First-principles data

compound, space group, system, theory, remark, electron affinity [eV], lab value
wurtzite InAs, "P6_3mc, #186", "(10-10) facet, 14.9 Å film", DFT (r2SCAN), -, 4.36, "InAs (zincblende, F-43m): electron affinity 4.9 eV (298 K)"
Cd2SeS, "Pmn2_1, #31", "(100) facet, 4.3 Å film", RPBE, -, 3.69, -
low cristobalite (SiO2), -, "(100) facet, 7.6 Å film", MS2, -, 1.96, SiO2 (amorphous): electron affinity 0.9 eV (298 K)
GeSiO4, "P-42_1m, #113", "(100) facet, 4.4 Å film", DFT-PBE, -, 4.07, -
rock-salt NaBr, "Fm-3m, #225", "(110) facet, 16.7 Å film", HSE06@PBE, -, 2.00, NaBr (Fm-3m): electron affinity 0.4 eV (experimental parameter quoted from the review by Poole et al.)
Ga2NP, "P3m1, #156", "(11-20) facet, 3.5 Å film", DFT-PBEsol, -, 3.25, -
LuCuS2, "P3m1, #156", "(11-20) facet, 3.8 Å film", DFT-PBEsol, -, 3.19, -
Sb2Se2Te, "R3m, #160", "ultrathin sheet, 3 layers", HSE06@PBE, doubtful, 4.11, -
BiPO4, "Cmcm, #63", "(001) facet, 7.2 Å film", HSE06@PBE, -, 2.72, -
Y2Sc3N5, "Immm, #71", "(010) facet, 7.0 Å film", DFT-PBE, -, 3.13, -
Cd5S4Se, "Imm2, #44", "(100) facet, 8.3 Å film", DFT (r2SCAN), -, 4.18, -
Mg5ZnO6, -, "(100) film, about 13 Å thick", DFT-PBEsol, -, 1.89, -